First-principles data

DFT (PBEsol) gives the (100) surface of rutile-type zirconia (4.9 Å film) a CBM depth below vacuum of 3.19 eV. Experiment gives ZrO2 (phase not stated) an electron affinity of 2.07 eV.
DFT-LDA predicts that a two-dimensional crystal of MgSnI4Br2 has a CBM depth below vacuum of 5.61 eV.
r2SCAN meta-GGA gives the (11-20) surface of AgBiAsI [R3m] (10.4 Å film) (remark: doubtful: the cells may differ in a second way, such as a distortion that only some of them made, so their differences needn't come from the stated change) a CBM depth below vacuum of 4.17 eV.
PBEsol+D3(BJ) gives the (110) surface of tetragonal germanium disulfide [I-42d] (9.8 Å film) a CBM depth below vacuum of 4.64 eV.
DFT-LDA predicts that the (010) surface of calcium carbide-II (6.1 Å film) has a CBM depth below vacuum of 3.23 eV.
optB88-vdW predicts that a sheet of PbS has a CBM depth below vacuum of 2.81 eV.
HSE06 hybrid DFT gives the (010) surface of Al4PAs2Sb [Cm] (4.1 Å film) a CBM depth below vacuum of 3.51 eV.
DFT (PBE) predicts that the (11-20) surface of In3NPAs [P3m1] (6.0 Å film) has a CBM depth below vacuum of 4.49 eV.
HSE06@PBE predicts that the (010) surface of CsGeBr2Cl [Cm] (4.0 Å film) has a CBM depth below vacuum of 2.07 eV.
r2SCAN meta-GGA predicts that the (11-20) surface of CdHgSeTe [P3m1] (8.8 Å film) has a CBM depth below vacuum of 4.21 eV.
PBE+D3(BJ) predicts that the (11-20) surface of CdZn2S2Se [P3m1] (7.9 Å film) has a CBM depth below vacuum of 3.96 eV.
DFT-LDA gives a sheet of 3R-MoS2 [R3m] (2 layers) (remark: doubtful) a CBM depth below vacuum of 4.43 eV. When MoS2 (P63/mmc) is measured, the electron affinity is 4 eV.
DFT (PBEsol) predicts that the (001) surface of KSbO2 [C2/c] (9.2 Å film) has a CBM depth below vacuum of 2.52 eV.
rev-vdW-DF2 gives a sheet of GeBi2Se2Te2 [R3m] (1 layer) (remark: doubtful) a CBM depth below vacuum of 4.72 eV.
DFT (PBEsol) gives the (010) surface of Ag3In2BiO6 [C2/m] (15.3 Å film) a CBM depth below vacuum of 3.56 eV.
HSE06 hybrid DFT predicts that the (001) surface of TiGeO4 [I41/a] (10.2 Å film) has a CBM depth below vacuum of 4.18 eV.
DFT-LDA gives the (11-20) surface of SnGe3 [R3m] (4.2 Å film, hydrogen-capped) a CBM depth below vacuum of 3.35 eV.
DFT-LDA gives a two-dimensional crystal of rhombohedral bismuth selenide [R-3m] (3 layers) a CBM depth below vacuum of 5.29 eV.
DFT (PBE) gives a thin film exposing the (001) face of SiO2 (silica) (about 9 Å thick) a CBM depth below vacuum of 4.56 eV.
DFT (PBEsol) gives a sheet of Al6Te3Se2S (remark: doubtful) a CBM depth below vacuum of 3.78 eV.
DFT (PBEsol) predicts that the (010) surface of SnGeO4 [Cmmm] (13.3 Å film) has a CBM depth below vacuum of 6.69 eV.
RPBE predicts that a sheet of alpha-GeSe [Pnma] (1 layer) has a CBM depth below vacuum of 3.48 eV. When GeSe (Pnma) is measured, the electron affinity is 4.27 eV (ionisation energy less the band gap).
HSE06@PBE predicts that the (11-20) surface of MgZnSe2 [P3m1] (4.1 Å film) has a CBM depth below vacuum of 3.05 eV.
PBE0@PBE predicts that the (11-20) surface of Zn4S3Te [P3m1] (9.8 Å film) has a CBM depth below vacuum of 2.87 eV.